Task: estimate the PBE result for fcc aluminum.
Answer: B0 79 GPa
When it is measured, the bulk modulus is 75 GPa (pure, soft).

Task: estimate the PET-OMat-S (machine-learned potential) result for Pt4Pd2Ge3 (Amm2).
Answer: atomic volume 15.7 A^3/atom

Task: estimate the LDA result for yavapaiite-type BaSnP2O8 (+0.8% uniaxial strain along [001]) (remark: doubtful).
Answer: hole effective mass (harmonic mean over directions) 2.323 m_0

Task: estimate the PET-MAD-S 1.6 (machine-learned potential) result for ordered Sn0.5Ge0.5Se0.25Te0.75 (Cm).
Answer: B0 26 GPa

Q: What does EAM (force field) give for titanium aluminide (P-6m2) (remark: without LO-TO splitting)?
A: The top zone-centre optical mode is 413 cm⁻¹.

Task: estimate the PBEsol result for CsRbMgSe2 (P-4m2).
Answer: conduction-band effective mass 0.30 m_0

Task: estimate the r2SCAN+D3(BJ) result for SnPtS2Se2 (P2/m).
Answer: atomic volume 22.6 A^3/atom

Task: estimate the SCAN result for orthorhombic CrVO4 (Cmcm) (-0.5% uniaxial strain along [001]) (remark: doubtful).
Answer: hole effective mass (harmonic mean over directions) 2.088 m_0

Task: estimate the r2SCAN+D3(BJ) result for LaYAl2O6 (I-42m) (+1% biaxial strain in the (100) plane).
Answer: hole effective mass (harmonic mean over directions) 1.032 m_0, E_strained − E_unstrained 2.970 meV atom⁻¹ and mean in-plane stress (negative in compression) 4.490 GPa

Q: What does SevenNet-l3i5+D3(BJ) (machine-learned potential) give for calcium chloride (Fm-3m) (+2% biaxial strain in the (001) plane)?
A: The atomic volume is 25.5 A^3/atom.
In the lab, unstrained CaCl2 (Pnnm) shows a volume of 28.09 Å³/atom (diffraction).

Q: What does HSE06@PBE give for gamma-silicon nitride (Fd-3m)?
A: The computed minimum direct band gap is 4.858 eV.
Measurements on it find a band gap of 4.85 eV (powder, soft X-ray emission and absorption).

Q: What does rev-vdW-DF2 give for TiNb2Se6 (R-3)?
A: The mass density is 6.071 g/cm³, the avg. NN distance rNN is 2.574 Å, the cell parameter a is 6.019 Å, the lattice parameter c is 18.50 Å and the average of the 6 shortest interatomic distances from the Nb site is 2.603 Å.

Q: What does PBEsol give for AlBN2 (P3m1) (at 8 GPa)?
A: The conduction-band effective mass is 0.48 m_0.

Q: What does LDA give for MgCoO2 (P3m1)?
A: The maximum local spin moment is 2.470 μ_B.

Task: estimate the GFN1-xTB (tight binding) result for ordered Si0.5Ge0.5 (Pmm2).
Answer: B0 76 GPa

Q: What does PBEsol give for ordered In0.5Al0.5P0.5As0.5 (R3m) (on the lattice of InGaPAs) (remark: without LO-TO splitting)?
A: The top zone-centre optical mode is 378 cm⁻¹.